Calculated properties

full-Heusler Mn2VAl
functional: MS2
volume: 12.1 Å^3/atom

Ruddlesden-Popper distrontium titanate
functional: HSE06
remark: the highest polar mode's
transverse optical phonon frequency at the Γ point: 545 cm-1

cubic uranium(IV) oxide in Fm-3m, No. 225
functional: r²SCAN0
E_f: -4.21 eV per atom
measured: formation enthalpy -259.2 kcal/mol (fcc cubic)

monoclinic Bi2Mo2O9 in P2_1/c, No. 14
functional: r²SCAN0
E_f: -1.76 eV per atom

sulvanite Cu3VS4 in P-43m, No. 215
functional: LAK
E_f: -0.75 eV per atom

rhombohedral cadmium(II) chloride in R-3m, No. 166, r2SCAN+rVV10 optimized structure
functional: LC-ωPBE
calculated band gap: 10.34 eV
measured: band gap 6.4 eV (single crystal, near-normal-incidence reflectance)

argyrodite-type Ag8SiS6 in Pna2_1, No. 33
functional: MS2
remark: it relaxed far from the starting structure
E_f: -0.16 eV per atom

geikielite (MgTiO3) in R-3
functional: rev-vdW-DF2
volume: 10.3 Å^3/atom
measured: volume 10.25 Å³/atom (diffraction)

monoclinic K3Cr2P3S12 in P2_1/c, No. 14
functional: r²SCAN
calculated smallest valence-to-conduction band separation at the same k-point: 2.22 eV

γ-Ni31Si12
functional: HSE06+D3
E_f: -0.57 eV per atom
measured: formation enthalpy -1850 kJ/mol, or -0.4459 eV/atom

B33 ZrPd
functional: GGA-PBE
volume: 19.2 Å^3/atom

orthorhombic Ba5In4Te4S7 in Imm2, No. 44
functional: LDA
a-axis length: 4.314 Å
b-axis length: 38.201 Å
c lattice constant: 7.205 Å
measured: a = 4.376, b = 39.11, c = 7.345 Å (293 K, diffraction, on the paper's own axes)

tetragonal neodymium tetraboride in P4/mbm, No. 127
functional: r²SCAN+rVV10
volume: 10.7 Å^3/atom
measured: volume 10.56 Å³/atom (diffraction)

cubic LaTi2Al20 in Fd-3m, No. 227
functional: GGA-PBE
volume: 17.5 Å^3/atom
measured: volume 17.52 Å³/atom (298 K, diffraction)

cubic CeIn3 in Pm-3m, No. 221
functional: GGA-PBE
volume: 26.2 Å^3/atom
measured: volume 25.80 Å³/atom (diffraction)

diamond-cubic germanium in Fd-3m, No. 227
functional: BLYP
a-axis length: 5.884 Å
measured: a = 5.66 Å (diamond)

orthorhombic strontium metaplumbate in Pnma, No. 62, single point on the r2SCAN geometry
functional: CAM-B3LYP
calculated smallest valence-to-conduction band separation at the same k-point: 3.79 eV
measured: band gap 1.76 eV (optical)

RuSe2 in Pa-3
functional: optB88-vdW
a-axis length: 6.023 Å
measured: a = 5.933 Å (pyrite)

Co2FeSi in Fm-3m
functional: LDA
m_spin(Co): 1.17 Bohr magnetons
m_spin(Fe): 2.50 Bohr magnetons
measured: ordered moment 1.2 μB (L2_1 full Heusler, for Co, 300 K, XMCD at L2), ordered moment 2.6 μB (L2_1 full Heusler, for Fe, 300 K, XMCD at L2)

orthorhombic BaEr2ZnO5 in Pnma, No. 62
functional: HSE06
electronic part of the relative permittivity (ε_el): 3.98

alpha-tungsten(VI) chloride
functional: PET-MAD (a learned potential that was trained on r²SCAN), at its own relaxed structure and not DFT's
E_f: -1.05 eV per atom
measured: formation enthalpy -593.7 kJ/mol (298.15 K)

rocksalt hafnium mononitride in Fm-3m, No. 225
functional: r²SCAN+D3
second-order elastic constant C33: 631 GPa
second-order elastic constant C44: 127 GPa
second-order elastic constant C66: 127 GPa
measured: C44 150 GPa (rock salt)

orthorhombic Ba2InSbSe5 in Cmc2_1, No. 36
functional: LAK
E_f: -1.35 eV per atom

wurtzite-derived Zn2PN3
functional: B3LYP
calculated smallest valence-to-conduction band separation at the same k-point: 5.20 eV

orthorhombic Cs4Ge(P2Se6)2 in Pca2_1, No. 29
functional: vdW-DF-cx
calculated smallest valence-to-conduction band separation at the same k-point: 1.14 eV

cubic ytterbium in Fm-3m, No. 225
functional: r²SCANh
Debye characteristic temperature: 123 K
measured: Yb (phase not stated): Debye temperature 118.1 K (0.4 to 4 K, calorimetric, low-temperature calorimetry)

columbite cobalt(II) niobate, single point on the r2SCAN geometry
functional: HSE06
remark: on the structure from r²SCAN
electronic part of the relative permittivity (ε_el): 5.02

zircon-type ScPO4 in I41/amd
functional: PBE+D3
remark: the highest polar mode's
transverse optical phonon frequency at the Γ point: 1041 cm-1

Heusler Co2TiSn in Fm-3m
functional: PET-OMATPES (a learned potential that was trained on r²SCAN), at its own relaxed structure and not DFT's
E_f: -0.39 eV per atom
measured: formation enthalpy -154 kJ/mol (powder, 298 K, high-temperature direct synthesis calorimetry)

halite (table salt)
functional: HSEsol
remark: of the electrons alone, at long wavelengths
optical refractive index: 1.56
birefringence magnitude: 0.000
measured: refractive index 1.54 (approximate)

T′-Nd2CuO4 in I4/mmm
functional: rVV10
a-axis length: 3.998 Å
c lattice constant: 12.376 Å
measured: a = 3.942, c = 12.12 Å (tetragonal)

normal spinel magnesium aluminum oxide
functional: MACE-MPA-0 (a learned potential that was trained on PBE), at its own relaxed structure and not DFT's
volume: 9.7 Å^3/atom
measured: volume 9.87 Å³/atom (diffraction)